With GW (G0W0 from PBE), we obtain for VFeSb [F-43m] a calculated band gap of 0.20 eV.
Calculations on RhSe2 [Pa-3] (on the lattice of CoSe2) with PBE yield a calculated band gap of 0.00 eV. In the lab, RhSe2 (IrSe2 structure, Pnma) shows an optical gap of 0.6 eV (polycrystal, n-type).
With LDA, we obtain for cubic CdIn2 [No. 225] a calculated band gap of 0.00 eV.
With r2SCAN, we obtain for hexagonal ordered Si0.5Ge0.5 [No. 187] a calculated band gap of 0.56 eV. As measured, Si0.5Ge0.5 (alloy, amorphous) has an optical gap of 1.45 eV (film, hydrogenated a-Si,Ge:H, about 50 at.% Ge, glow discharge, Tauc plot).
Calculations on cubic BN with HSE06@PBE yield a calculated band gap of 5.85 eV. Experiment gives it a band gap of 6.4 eV (cubic).
With PBEsol, we obtain for tetragonal SrCu2Ge2 [No. 139] a calculated band gap of 0.00 eV.
Calculations on wurtzite ZnS [P63mc] with LDA yield a calculated band gap of 2.12 eV. As measured, it has a band gap of 3.91 eV (2H, 2 K, gap at Gamma).
With GW (G0W0 from PBE), we obtain for trigonal AlBN2 [No. 156] a calculated band gap of 5.57 eV.
Calculations on ceria (CeO2) [No. 225] (under 4 GPa pressure) with HSE06 yield a calculated band gap of 3.68 eV. When CeO2 (cubic, Fm-3m) at ambient pressure is measured, the band gap is 3.2 eV.
Calculations on NaCl-type SrTe ((001) plane strained biaxially by -0.8%) with HSE06@PBE yield a calculated band gap of 2.36 eV. Experiment gives unstrained SrTe (Fm-3m) a smallest direct gap of 3.6 eV (optical spectroscopy).
Calculations on perovskite KTaO3 (under uniaxial strain of -4.5% in the [001] direction) with GW (G0W0 from PBE) yield a calculated band gap of 3.24 eV. Experimentally, unstrained KTaO3 (perovskite, Pm-3m) has a band gap of 3.5 eV.
With PBEsol, we obtain for cubic LiNi2Sn [No. 225] (at the lattice parameters of MgNi2Sn) a calculated band gap of 0.00 eV.
Calculations on wurtzite GaN [No. 186] ((0001) plane strained biaxially by -3%) with HSE06@PBE yield a calculated band gap of 3.32 eV. In experiments on unstrained GaN (wurtzite, P63mc), the band gap is 3.5 eV.
Calculations on rock-salt LiBr [Fm-3m] with LDA (VWN) yield a calculated band gap of 4.86 eV. Experiment gives LiBr (Fm-3m) a band gap of 7.6 eV (NaCl structure).
Calculations on tetragonal TlInSe2 [I4/mcm] with LDA yield a calculated band gap of 0.53 eV. Experiment gives it a band gap of 1.22 eV (single crystal, 300 K, indirect).
Calculations on B3 BeSe (under 12 GPa pressure) with PBE yield a calculated band gap of 2.37 eV. Measurements on BeSe (adamantine, F-43m) at ambient pressure find a band gap of 4.3 eV (300 K).
Calculations on niningerite (MgS) ([110], [001] shear strain component = +3%) with GW (G0W0 from PBE) yield a calculated band gap of 4.03 eV.
With LDA, we obtain for hexagonal KNbS2 [No. 194] a calculated band gap of 0.82 eV.
Calculations on trigonal ScYAlN3 [No. 156] with GW (G0W0 from PBEsol) yield a calculated band gap of 1.09 eV.
With WC, we obtain for tetragonal ordered Mg0.5Zn0.5O [No. 141] a calculated band gap of 1.99 eV. As measured, Mg0.5Zn0.5O (alloy) has a band gap of 4.5 eV (film, metastable solid solution).
Calculations on rock-salt RbBr [Fm-3m] with PBE yield a calculated band gap of 4.18 eV. Measurements on RbBr (Fm-3m) find a band gap of 7.4 eV (rocksalt).
With HSE06@PBE, we obtain for rhombohedral CaCN2 [No. 166] (under 8 GPa pressure) a calculated band gap of 5.10 eV.
Calculations on cubic CdF2 ((001) plane strained biaxially by +1.6%) with r2SCAN yield a calculated band gap of 3.61 eV. Experimentally, unstrained CdF2 (cubic fluorite, Fm-3m) has a band gap of 8.0 eV.
With PBEsol, we obtain for cubic LiRuAl2 [No. 225] a calculated band gap of 0.00 eV.